When Ba2TiNbO6 in P4/mmm, #123 is calculated with MACE-MPA-0 (machine-learned potential), the volume is 13.8 Å³ per atom.
We ran GFN1-xTB (tight binding) on ordered In0.25Ga0.5Al0.25As in P-4m2, #115 (remark: without LO-TO splitting) and found that its highest zone-center phonon frequency is 329 cm⁻¹.
When AlB3N4 in R3m, #160 (at 0.5 GPa) is calculated with rVV10, the lattice constant a is 2.652 Å, the lattice constant c is 38.43 Å, the density is 2.457 g/cm³, the mean distance to the nearest neighbour is 1.564 Å, the shortest distance from B to its first shell of neighbours is 1.532 Å and the longest distance from B to its first shell of neighbours is 1.532 Å.
We ran DFT (r2SCAN) on PdRh2O4 in Fd-3m, #227 (remark: doubtful) and found that its density of states within about 0.4 eV of the Fermi level is 0.825 states/eV per atom.
When niobium arsenide in I41md, #109 is calculated with DFT (r2SCAN), the volume is 17.7 Å³ per atom. Measurements on it find a volume of 17.39 Å³/atom (diffraction).
We ran DFT (PBEsol) on Lu2Mn2O7 in Fd-3m, #227 and found that its mean electron effective mass is 0.68 electron masses.
We ran rSCAN on ordered Ta0.25Nb0.75W in Cmmm, #65 (+6.75% shear strain between [001] and [010]) and found that its density of states within about 0.2 eV of the Fermi level is 0.677 states/eV per atom.
When ordered SnMoSe3.5Te0.5 in Pm, #6 is calculated with PBE+D3(BJ), the density of states within about 0.4 eV of the Fermi level is 0.255 states/eV per atom.
When AgGaOS in P3m1, #156 (at 2.5 GPa) is calculated with DFT (PBEsol), the calculated band gap is 0.00 eV.
When Mg2Cd3ZnTe6 in C222 (+0.5% uniaxial strain along [100]) is calculated with DFT (r2SCAN), the mean electron effective mass is 0.14 electron masses.
When ScInN2 in R-3m (-1.5% uniaxial strain along [0001]) is calculated with DFT (PBEsol), the static dielectric constant is 41.3.
When AuCuPdSn in P3m1, #156 is calculated with DFT-LDA, the density of states within about 0.2 eV of the Fermi level is 0.437 states/eV per atom and the mean Fermi velocity is 7.499 10⁵ m/s.
When ThNi2 in Fd-3m is calculated with DFT (PBEsol), the bulk modulus is 149 GPa.
When KNaNiF4 in Fmm2, #42 (-1.5% biaxial strain in the (001) plane) is calculated with DFT (r2SCAN), the volume is 13.5 Å³ per atom.
When molybdenum phosphide in P63/mmc, #194 is calculated with PET-OMat-S (machine-learned potential), the volume is 14.5 Å³ per atom. Measurements on MoP (P-6m2) find a volume of 14.35 Å³/atom (diffraction).
We ran TPSS on ordered Ge0.75Sn0.25 in P-4m2, #115 (-1.2% uniaxial strain along [110]) and found that its volume is 26.5 Å³ per atom.
When ordered In0.5Ga0.25Al0.25N in I-4, #82 (+3% biaxial strain in the (001) plane, other dimensions held) is calculated with DFT (PBEsol) (remark: doubtful), the mean electronic relative permittivity is 7.725 and the long-wavelength refractive index (mean over directions) is 2.780.
We ran DFT (PBEsol) on CoRh in Cmcm, #63 (remark: not the ground state) and found that its lowest optical phonon at the zone centre (negative if imaginary) is 138.8 cm⁻¹.
When Ge3Si3N8 in Pm (+1.5% shear strain between [100] and [010]) is calculated with DFT (PBEsol), the hole mass (harmonic mean over directions) is 1.214 m_e, the energy relative to the unstrained cell is 0.596 meV/atom and the shear stress is 1.117 GPa.
We ran MS2 on InHgO in P4/mmm, #123 (on the lattice of InNaO) and found that its density of states within about 0.2 eV of the Fermi level is 0.353 states/eV per atom.
When Zn2SeTe in P3m1 is calculated with DFT (PBEsol), the bulk modulus is 56 GPa.
When CuPt-ordered Ga2PAs in R3m is calculated with DFT (PBE), the formation energy is -0.38 eV per atom.
We ran HSE06@PBE on In4AlBN6 in P3m1 (at 16 GPa) and found that its calculated band gap is 1.21 eV.
When Ba4Ta2O9 in P63/m (+1.2% biaxial strain in the (0001) plane) is calculated with DFT (PBEsol), the calculated smallest direct gap is 4.135 eV.
We ran rev-vdW-DF2 on ordered K0.5Na0.5Cl in P-3m1, #164 (+1.5% biaxial strain in the (0001) plane) and found that its hole mass (harmonic mean over directions) is 1.448 m_e, its energy relative to the unstrained cell is 1.557 meV/atom and its mean in-plane stress, positive in tension is 0.619 GPa.
When ordered MgIn0.5Al1.5O4 in Cm, #8 is calculated with PBEsol+D3(BJ), the hole mass (harmonic mean over directions) is 3.464 m_e.
When a sheet of TaWMoS6 (-1.2% biaxial strain in its plane) is calculated with rev-vdW-DF2, the work function is 5.93 eV.
When ordered Hg0.25Zn0.75S in P3m1, #156 (-2% biaxial strain in the (10-10) plane) is calculated with DFT (PBEsol), the calculated band gap is 0.87 eV.
When alpha-titanium is calculated with DFT-LDA, the volume is 16.2 Å³ per atom. Measurements on Ti (P63/mmc) find a volume of 17.66 Å³/atom (diffraction).
When InAlO3 in R3c, #161 is calculated with DFT (PBEsol), the calculated band gap is 2.40 eV.
When 1T-ZrSe2 in P-3m1 (on the lattice of SnSe2) is calculated with hybrid DFT (HSE06), the calculated band gap is 0.82 eV. Experimentally, unstrained ZrSe2 (P-3m1) has a band gap of 1.18 eV.
We ran DFT (r2SCAN) on ordered Mg0.25Zn0.25Cd0.5O in Cmc21, #36 (-3.6% biaxial strain in the (010) plane) and found that its longest distance from O to its first shell of neighbours is 2.239 Å and its strain normal to the (010) plane is 4.392 %.